Computed values

| formula | symmetry | system | method | remark | result | observed |
|---|---|---|---|---|---|---|
| CaCdF4 | R-3m, #166 | - | DFT-PBE | - | ε(0) 9 | - |
| SnPt2S2Te3Se | - | sheet | vdW-DF-cx | doubtful | EA 4.3 eV | - |
| TaTi2VSi4 | Pmm2, #25 | - | PET-OMAD-S (machine-learned potential) | doubtful: it relaxed to a cell whose proportions differ from the given one's by over 8% | incompressibility 150 GPa | - |
| ordered Si0.5Ge0.5 | P3m1, #156 | - | GFN1-xTB (tight binding) | - | elastic stiffness c33 146.9 GPa; elastic stiffness c44 31.80 GPa; isotropic Poisson ratio (VRH) 0.285; empirically estimated Vickers hardness 5.813 GPa; v_L (polycrystal) 5.949 km s⁻¹; speed of sound (shear waves, polycrystal) 3.261 km s⁻¹ | - |
| GeTe | F-43m, #216 | - | optB88-vdW | - | cell volume per atom 39 A^3/atom | GeTe (Fm-3m): volume 27.16 Å³/atom (diffraction) |
| ordered ZnSe0.5Te0.5 | P2, #3 | (100) plane strained biaxially by +1.2% | DFT-PBEsol | - | longest center-to-vertex distance in the Te coordination polyhedron 2.683 Å; lattice strain Δd/d_0 of the (100) planes -1.027 % | - |
| CuAlCl4 | P2/m, #10 | -2.4% uniaxial strain parallel to [100] | PBE+D3(BJ) | - | theoretical minimum direct energy gap 1.880 eV | unstrained CuAlCl4 (P-42c): optical gap 4.39 eV (powder, diffuse reflectance) |
| YGaAl2O6 | R3, #146 | - | SevenNet-0 (machine-learned potential) | - | softest optical mode frequency at q = 0 (negative if unstable) 157.5 cm^-1 | - |
| ordered Sn0.125Ge0.875Se | Cm, #8 | - | r²SCAN+rVV10 | - | unit cell dimension a 9.061 Å; unit-cell edge length b 7.688 Å; lattice parameter c 11.11 Å; theoretical density 5.402 g/cc; average nearest-neighbor distance ⟨d_NN⟩ 2.564 Å; lattice angle β of the conventional cell 90.06 degrees | - |
| half-Heusler ScNiBi | - | - | DFT-r2SCAN | - | isotropic Poisson ratio (VRH) 0.244; v_L (polycrystal) 4.577 km s⁻¹; speed of sound (shear waves, polycrystal) 2.663 km s⁻¹; θ_D from the mean sound velocity 324.2 K | - |
| In2GaAlSb4 | Cm, #8 | (001) plane strained biaxially by +1.5% | MACE-MPA-0 (machine-learned potential) | - | E_strained − E_unstrained 3.126 meV/atom; ⟨σ_∥⟩ (tension positive) 1.008 GPa | - |
| BiCl3 | - | freestanding sheet, under an in-plane biaxial strain of +2.4% | DFT-PBEsol | - | average nearest-neighbor distance ⟨d_NN⟩ 2.730 Å; height difference Δz between the highest and lowest atoms 3.079 Å; shortest center-to-vertex distance in the Cl coordination polyhedron 2.730 Å; longest center-to-vertex distance in the Cl coordination polyhedron 2.730 Å | - |
| low quartz (SiO2) | - | at a pressure of 3 GPa | GLLB-SC | - | theoretical bandgap energy 10.1 eV | SiO2 (quartz, P3121) at ambient pressure: band gap 9.0 eV (approximate) |
| Mg2ZnO3 | P-6m2, #187 | - | DFT (LDA) | - | theoretical minimum direct energy gap 2.256 eV | - |
| Cr2MnSb3 | P-3m1, #164 | (0001) plane strained biaxially by -0.5% | DFT-PBEsol | - | lattice strain Δd/d_0 of the (0001) planes 0.369 % | - |
| NaInO2 | R-3m, #166 | +2% uniaxial strain parallel to [11-20] | revPBE+D3(BJ) | - | theoretical bandgap energy 2.1 eV | unstrained NaInO2 (R-3m): band gap 3.9 eV (powder) |